Calculated properties

Crystal & Space group & System & Functional & Remark & Result & experimental value \\
\hline
trigonal BeZnS$_2$ & P3m1, #156 & -3% biaxial strain in the (0001) plane & PBE & - & lowest zone-centre optic mode frequency (negative when imaginary) 112.9 cm⁻¹; ε$_∞$ (isotropic average) 5.649 & - \\
tetragonal Ba$_2$TiPbO$_6$ & P4/mmm, #123 & - & SevenNet-l3i5 (machine-learned potential) & - & arithmetic mean of the Voigt and Reuss shear moduli 76.55 GPa; VRH-averaged elastic modulus E 189.3 GPa; elastic constant C$_{11}$ 223.8 GPa; elastic constant C$_{12}$ 71.23 GPa; elastic constant C$_{13}$ 65.66 GPa; elastic constant C$_{33}$ 225.5 GPa & - \\
BaBeTe2 & R-3m & - & HSE06@PBE & - & calculated lowest direct bandgap 1.670 eV & - \\
cubic hafnium silicate & F$\bar{4}$3m, #216 & - & PBE & - & cell length a 8.244 Å; ρ$_{calc}$ 3.207 g/cm^3; average nearest-neighbour interatomic distance 1.684 Å; shortest bond length from Hf to its first coordination sphere 1.937 Å; longest Hf–neighbour distance in the first coordination sphere 1.937 Å & HfSiO4 (hafnon, zircon type, I41/amd): density 7 g/cm³ \\
trigonal ordered Ge$_{0.25}$Si$_{0.75}$ & P3m1, #156 & -1.6% uniaxial strain along [0001] & PBE0@PBE & - & calculated lowest direct bandgap 1.681 eV & - \\
Li7SbO6 & R3 & - & PBEsol & - & cell length a 5.561 Å; lattice parameter c 14.52 Å; ρ$_{calc}$ 3.412 g/cm^3; average nearest-neighbour interatomic distance 1.921 Å; shortest bond length from O to its first coordination sphere 1.854 Å; longest O–neighbour distance in the first coordination sphere 2.072 Å & a = 5.393, c = 15.084 Å (diffraction) \\
trigonal HfSiC$_2$ & P3m1, #156 & - & MACE-MPA-0 (machine-learned potential) & - & arithmetic mean of the Voigt and Reuss shear moduli 22.82 GPa; VRH-averaged elastic modulus E 65.42 GPa; elastic constant C$_{11}$ 257.2 GPa; elastic constant C$_{12}$ 135.6 GPa; elastic constant C$_{13}$ 100.2 GPa; elastic constant C$_{33}$ 289.9 GPa & - \\
monoclinic YSc$_2$GaN$_4$ & Cm, #8 & at 12 GPa & PBEsol & - & cell length a 10.29 Å; b lattice parameter 3.133 Å; lattice parameter c 5.531 Å; ρ$_{calc}$ 5.736 g/cm^3; average nearest-neighbour interatomic distance 2.143 Å; shortest bond length from Sc to its first coordination sphere 2.126 Å & - \\
monoclinic Ge$_4$SSe$_2$Te & Pm, #6 & -2% biaxial strain in the (001) plane & GW (G0W0 from PBE) & - & calculated band-gap energy 0.41 eV & - \\
tetragonal Pb$_3$SnTi$_2$O$_9$ & P4/mmm, #123 & - & PBEsol & - & electron effective mass m* 0.69 m0 & - \\
orthorhombic ordered W$_{0.25}$Mo$_{0.75}$S$_2$ & Imm2, #44 & -0.5% biaxial strain in the (010) plane & MACE-MPA-0+D3(BJ) (machine-learned potential) & - & strain energy 1.023 meV per atom; avg. in-plane stress (+ = tension) -1.847 GPa & - \\
tetragonal SrPbZr$_2$O$_6$ & P4/mmm, #123 & - & r²SCAN & doubtful & lattice parameter c 8.309 Å & - \\
K4V2O7 & C2/m & - & PBE+U & - & volume per atom 18.5 Å³ per atom & - \\
triclinic GeSc$_2$Se$_2$Te$_2$ & P1, #1 & - & PET-OMat-S (machine-learned potential) & - & bulk modulus B$_0$ 25 GPa & - \\
Co3PdNi3 & R3 & - & revPBE & - & volume per atom 11.8 Å³ per atom & - \\
trigonal NbMoN$_2$ & P$\bar{3}$m1, #164 & - & MACE-MPA-0 (machine-learned potential) & - & bulk modulus B$_0$ 384 GPa & - \\
orthorhombic PbCaZr$_2$O$_6$ & Cmmm, #65 & - & r2SCAN+rVV10 & without LO-TO splitting & top zone-centre optical mode 767 cm⁻¹ & - \\
Ta$_3$AlC$_2$ MAX phase & - & - & RPBE & - & volume per atom 13.6 Å³ per atom & volume 13.18 Å³/atom (293 K, diffraction) \\
Ge2Y2Te5 & P-3m1 & - & RPBE & - & harmonic mean of the directional hole effective masses 0.496 m0 & - \\
monoclinic ordered Sn$_{0.1875}$Si$_{0.3125}$Ge$_{0.5}$ & Cm, #8 & Cm order with 29% unlike pairs & PET-OMat-S (machine-learned potential) & - & relative energy vs. the Cm ordering with 50% heteroatomic pairs 7.630 meV per atom & - \\
B2 ScCd & Pm$\bar{3}$m, #221 & - & PBEsol & - & volume per atom 21.1 Å³ per atom & - \\
orthorhombic nickel monosilicide & Pnma, #62 & +2.4% biaxial strain in the (001) plane, other dimensions held & rSCAN & - & density of states N(E) averaged over approximately E$_F$ ± 0.2 eV 0.244 states/eV per atom & - \\
orthorhombic ordered Ta$_{0.5}$Nb$_{0.5}$As & Pmm2, #25 & - & optB88-vdW & - & density of states N(E) averaged over approximately E$_F$ ± 0.2 eV 0.184 states/eV per atom & - \\
VPS$_4$ & - & two-dimensional (2D) nanosheet & PBEsol & - & work function 5.18 eV & - \\